Simulation summary

[GLLB-SC] cubic Cs2NaAlF6 (space group Fm-3m): calculated minimum direct energy gap = 12.57 eV
[SevenNet-l3i5+D3(BJ) (machine-learned potential)] CdMg3S3Se (space group #25): E_form = -1.22 eV/atom
[DFT (PBEsol)] baddeleyite-type TaNO, +1.6% (010) biaxial strain, out-of-plane dimension fixed: lowest ω_opt(Γ) (< 0 if imaginary) = 123.0 cm⁻¹, mean high-frequency relative permittivity = 8.841, orientationally averaged refractive index in the long-wavelength limit = 2.973
[OFR2] ordered In0.5Ga0.5N (space group #10) (remark: doubtful: the gap is so narrow that the bands may be crossed or inverted): calculated bandgap = 0.13 eV [measured: In0.5Ga0.5N (alloy, wurtzite, P63mc): band gap 1.75 eV (film, 295 K, optical absorption)]